Calculated properties

Q: What does GFN1-xTB (tight binding) give for vanadium nitride (VN) in #194 (+0.5% (0001) biaxial strain)?
A: The V/N is 8.2 Å^3/atom.
Experimentally, unstrained VN (Fm-3m) has a volume of 8.82 Å³/atom (293 K, diffraction).

Task: estimate the SevenNet-l3i5 (machine-learned potential) result for orthorhombic MgGeN2 in Pna21 (+1.5% uniaxial strain along [001], other dimensions held).
Answer: strain energy per atom 2.239 meV/atom and axial stress under uniaxial loading (tensile positive) 3.941 GPa

Q: What does DFT (PBE) give for the Ir-Rh-Co compound IrRh2Co9 in #189 (remark: doubtful: the average over energy may be far from the value at the Fermi level itself, and can even change the other way)?
A: The D(E) averaged from about 0.4 eV below to about 0.4 eV above E_F is 1.125 states/eV per atom.

Task: estimate the HSE06@PBE result for zinc blende ZnS in #216 ([110]–[001] shear strain: +1.5%).
Answer: calculated minimum vertical band gap 3.353 eV
Experiment gives unstrained ZnS (sphalerite, F-43m) a band gap of 3.67 eV.